Q: What does r2SCAN+D3(BJ) give for W3TaS3Se5 in Pm?
A: The unit-cell parameter a is 5.695 Å, the b-axis lattice constant is 3.290 Å and the c lattice constant is 12.74 Å.

Task: estimate the GGA-PBEsol result for the point defect Ga_Mn in AlMnLa3S7 in P6_3 (1 of 4 replaced) (remark: not the ground state).
Answer: unit-cell parameter a 10.14 Å, c lattice constant 5.912 Å, avg. dopant–NN distance (6 neighbors) 2.494 Å and relative change in volume per atom -0.374 %

Task: estimate the GGA-PBEsol result for a (100)-oriented film of PdTi (thickness: approx. 11 Å).
Answer: unit-cell parameter a 2.759 Å, b-axis lattice constant 4.837 Å, average distance from each atom to its closest neighbor 2.654 Å and vertical distance between the top and bottom atoms 8.989 Å

Task: estimate the r²SCAN result for the point defect Mn_W in hexagonal tungsten carbide in P-6m2 (1 of 18 replaced).
Answer: unit-cell parameter a 2.903 Å, c lattice constant 2.822 Å, avg. dopant–NN distance (6 neighbors) 2.156 Å and relative change in volume per atom -1.125 %

Task: estimate the r2SCAN+D3(BJ) result for the point defect Bi_Se (3-fold site) in TiSe5 in Cmcm (with 10% bismuth).
Answer: unit-cell parameter a 3.508 Å, b-axis lattice constant 13.79 Å, c lattice constant 12.28 Å, avg. dopant–NN distance (3 neighbors) 2.909 Å and relative change in volume per atom 2.393 %

Q: What does r²SCAN give for RhAg3Zn4 in P4/mmm?
A: The unit-cell parameter a is 3.066 Å, the c lattice constant is 12.70 Å, the mass density is 9.570 g/cc, the average distance from each atom to its closest neighbor is 2.666 Å and the separation of the closest pair of atoms is 2.578 Å.

Q: What does GGA-PBEsol give for the point defect Al_Co (next to 9 Co and 3 Pd) in PdCo in P-6m2 (with 25% aluminum)?
A: The unit-cell parameter a is 2.701 Å, the c lattice constant is 16.58 Å, the avg. dopant–NN distance (12 neighbors) is 2.603 Å and the relative change in volume per atom is 2.756 %.

Task: estimate the r2SCAN+rVV10 result for Nb substituting for W (next to 6 S) in W2Mo2S5Te3 in P3m1 (1 in 6).
Answer: unit-cell parameter a 3.320 Å, c lattice constant 25.94 Å, avg. dopant–NN distance (6 neighbors) 2.481 Å and relative change in volume per atom 0.417 %

Q: What does HSE give for rock-salt ZnO in Fm-3m?
A: The unit-cell parameter a is 4.274 Å.
When ZnO (Fm-3m) is measured, a = 4.28 Å (powder, energy-dispersive synchrotron X-ray diffraction).

Task: estimate the r²SCAN result for the point defect As_Al in elpasolite AlNaRb2F6 in Fm-3m (1 of 4 replaced).
Answer: unit-cell parameter a 8.361 Å, avg. dopant–NN distance (6 neighbors) 2.036 Å and relative change in volume per atom 3.755 %

Task: estimate the r²SCAN result for calcium molybdate in P2/c.
Answer: unit-cell parameter a 4.958 Å, b-axis lattice constant 5.580 Å, c lattice constant 5.577 Å, mass density 4.305 g/cc, average distance from each atom to its closest neighbor 1.898 Å and average nearest-neighbor distance around Ca (CN = 6) 2.455 Å
Experiment gives CaMoO4 (phase not stated) a density of 4255 kg/m³ (single crystal, tetragonal 4/m).

Task: estimate the HSE result for RhNaS2 in P-3m1.
Answer: unit-cell parameter a 3.583 Å, c lattice constant 6.363 Å, mass density 4.459 g/cc, average distance from each atom to its closest neighbor 2.508 Å and average nearest-neighbor distance around Na (CN = 8) 2.949 Å

Task: estimate the r²SCAN result for Cs2TeOF4 in Cmcm.
Answer: unit-cell parameter a 6.688 Å, b-axis lattice constant 14.46 Å and c lattice constant 7.243 Å
Measurements on it find a = 6.695, b = 14.64, c = 7.171 Å (diffraction, on the paper's own axes).

Q: What does r²SCAN give for the point defect Ta_Pb in MnPbMg2O6 in R3 (1 of 4 replaced)?
A: The unit-cell parameter a is 5.168 Å, the c lattice constant is 13.87 Å, the avg. dopant–NN distance (6 neighbors) is 2.008 Å and the relative change in volume per atom is -0.518 %.

Q: What does r²SCAN give for Cl substituting for O (5-fold site) in KNbO3 in Amm2 (1 in 24)?
A: The unit-cell parameter a is 4.237 Å, the b-axis lattice constant is 5.618 Å, the c lattice constant is 5.618 Å, the avg. dopant–NN distance (2 neighbors) is 2.506 Å and the relative change in volume per atom is 2.748 %.

Q: What does r²SCAN give for the point defect Sb_P (site 3 of 4) in ordered InP0.5As0.5 in P3m1 (1 of 12 replaced)?
A: The unit-cell parameter a is 4.257 Å, the c lattice constant is 27.98 Å, the avg. dopant–NN distance (4 neighbors) is 2.782 Å and the relative change in volume per atom is 1.314 %.

Task: estimate the r²SCAN result for Ni9V2Ge in P4/mmm.
Answer: unit-cell parameter a 3.522 Å and c lattice constant 10.60 Å

Q: What does r²SCAN give for Zn2Ir2B in P4/mbm?
A: The unit-cell parameter a is 5.677 Å, the c lattice constant is 4.131 Å, the mass density is 13.12 g/cc, the average distance from each atom to its closest neighbor is 2.267 Å and the separation of the closest pair of atoms is 2.122 Å.

Task: estimate the GGA-PBEsol result for the point defect Os_Fe (site 1 of 3) in Fe4OF7 in Imm2 (1 of 12 replaced).
Answer: unit-cell parameter a 5.665 Å, b-axis lattice constant 7.106 Å, c lattice constant 6.863 Å, avg. dopant–NN distance (6 neighbors) 2.017 Å and relative change in volume per atom 0.779 %

Task: estimate the r²SCAN result for the point defect In_Ge (site 2 of 3) in ZnPd3La2Ge4 in C222 (1 of 12 replaced).
Answer: unit-cell parameter a 6.130 Å, b-axis lattice constant 6.142 Å, c lattice constant 10.48 Å, avg. dopant–NN distance (4 neighbors) 2.653 Å and relative change in volume per atom 1.127 %

Q: What does rVV10 give for V substituting for Te (site 1 of 3) in alpha-As2Te3 in C2/m (5.56% V)?
A: The unit-cell parameter a is 13.51 Å, the b-axis lattice constant is 4.149 Å, the c lattice constant is 10.60 Å, the avg. dopant–NN distance (3 neighbors) is 2.705 Å and the relative change in volume per atom is -3.772 %.

Q: What does HSE give for the point defect Se_O in rutile tin dioxide in P4_2/mnm (1 of 16 replaced)?
A: The unit-cell parameter a is 4.867 Å, the c lattice constant is 3.231 Å, the avg. dopant–NN distance (3 neighbors) is 2.448 Å and the relative change in volume per atom is 6.053 %.

Q: What does r²SCAN give for quaternary Heusler SnCoFeTi (remark: doubtful)?
A: The unit-cell parameter a is 6.074 Å, the mass density is 8.338 g/cc, the average distance from each atom to its closest neighbor is 2.630 Å and the separation of the closest pair of atoms is 2.630 Å.
Experiment gives it a = 6.069 Å (polycrystal, 295 K, powder XRD).

Q: What does r²SCAN give for dizirconium silicide in I4/mcm?
A: The unit-cell parameter a is 6.631 Å and the c lattice constant is 5.295 Å.
Experimentally, Zr2Si (I4/mcm) has a = 6.612 Å (tetragonal).